Computed values

At the DFT-PBEsol level, As2CoRe [P6_3/mmc, No. 194] shows a mean atomic volume of 14.5 Å³ per atom.

At the MACE-MPA-0 (machine-learned potential) level, Ba3IrO6 [Fm-3m] shows a mean atomic volume of 17.8 Å³ per atom.

According to PET-OMat-S (machine-learned potential), B6CrNb4 [Cmmm, No. 65] has a mean atomic volume of 10.5 Å³ per atom.

At the DFT-r2SCAN level, Al3CuSc2 [P3m1, No. 156] shows a mean atomic volume of 17.6 Å³ per atom.

At the r2SCAN+D3(BJ) level, TiSeS4 [P2/m] (-2.4% biaxial strain in the (100) plane) shows a mean atomic volume of 19.6 Å³ per atom.

According to DFT-PBEsol, ordered SrZn2Sn0.25Ge0.25Si1.5 [I-42m, No. 121] (under 7.5 GPa pressure) has a mean atomic volume of 17.8 Å³ per atom.

According to DFT-r2SCAN, Pb5S6Sn [P2/m, No. 10] has a mean atomic volume of 26.3 Å³ per atom.

According to SCAN+rVV10, Pt2S3Se3Zr [P3m1, No. 156] has a mean atomic volume of 21.0 Å³ per atom.

According to DFT (LDA), O2Rb5RhSe [P4/mmm, No. 123] has a mean atomic volume of 29.7 Å³ per atom.

At the r2SCAN+D3(BJ) level, BiPdSn [R-3m, No. 166] shows a mean atomic volume of 24.2 Å³ per atom.

According to DFT-r2SCAN, SnGe2SiS8 [P-4] has a mean atomic volume of 24.8 Å³ per atom.

According to DFT-r2SCAN, CaLaSe2 [P4/mmm, No. 123] (under biaxial strain of -1.5% in the (001) plane) has a mean atomic volume of 26.8 Å³ per atom.

At the DFT-r2SCAN level, cubic RbCdF3 [Pm-3m] shows a mean atomic volume of 17.4 Å³ per atom.

At the DFT-HSE06 level, CoCuNi2Pd4 [P4mm, No. 99] (remark: doubtful: the cell isn't fully relaxed) shows a mean atomic volume of 13.8 Å³ per atom.

According to DFT (LDA), Al3As7Ga4 [C2, No. 5] (C2 ordered phase, 48% dissimilar pairs) has a mean atomic volume of 22.5 Å³ per atom.

According to DFT-r2SCAN, PdPt2RhSc4 [R-3m, No. 166] has a mean atomic volume of 17.5 Å³ per atom.

At the DFT-HSE06 level, NaInO2 [R-3m] (-0.8% uniaxial strain along [1-100]) shows a mean atomic volume of 12.4 Å³ per atom.

At the DFT-HSE06 level, TaCu2Al [P4/mmm] shows a mean atomic volume of 14.0 Å³ per atom.

At the DFT-r2SCAN level, Hf5Ru [P4/mmm] shows a mean atomic volume of 20.4 Å³ per atom.

According to DFT-r2SCAN, Cu2PbSe2Te [Imm2] has a mean atomic volume of 26.0 Å³ per atom.

At the DFT-HSE06 level, Al3As4In3P2 [P3m1, No. 156] (under biaxial strain of -0.75% in the (0001) plane) shows a mean atomic volume of 24.4 Å³ per atom.

According to CHGNet 0.3.0 (machine-learned potential), Al4Ga2LuP7 [Imm2, No. 44] has a mean atomic volume of 21.8 Å³ per atom.

According to DFT-HSE06, Ba2O4Ta [I4/mmm, No. 139] (uniaxially strained by -0.8% along [001]) has a mean atomic volume of 15.8 Å³ per atom.

According to DFT-r2SCAN, Ti5Te4 [I4/m] (-0.8% biaxial strain in the (100) plane) has a mean atomic volume of 21.6 Å³ per atom. Measurements on unstrained Ti5Te4 (I4/m) find a volume of 21.65 Å³/atom (diffraction).